At the r2SCAN meta-GGA level, Au3Ga4Al2 [Immm] shows a theoretical band gap of 0.00 eV.

At the HSE06 hybrid DFT level, LiScRhSb [F-43m, no. 216] shows a theoretical band gap of 1.15 eV.

At the r2SCAN meta-GGA level, wolframite-type MgMoO4 shows a theoretical band gap of 2.91 eV. Experiment gives MgMoO4 (C2/m) a band gap of 4.97 eV (single crystal, optical absorption edge).

At the r2SCAN+rVV10 level, Tl2TeO6 [Pbcn, no. 60] shows a theoretical band gap of 0.00 eV.

At the HSE06 hybrid DFT level, Cs5GeO3(NH)(NH2) [P1, no. 1] shows a theoretical band gap of 3.34 eV.

At the HSE06 hybrid DFT level, MoB2O6 [Pmn21, no. 31] shows a theoretical band gap of 4.11 eV.

At the HSE06 hybrid DFT level, Cs2Ag2HgAs2 [C2/m] shows a theoretical band gap of 2.20 eV.

At the r2SCAN meta-GGA level, Li4Si3(BF4)4F12 [I-43m, no. 217] shows a theoretical band gap of 8.17 eV.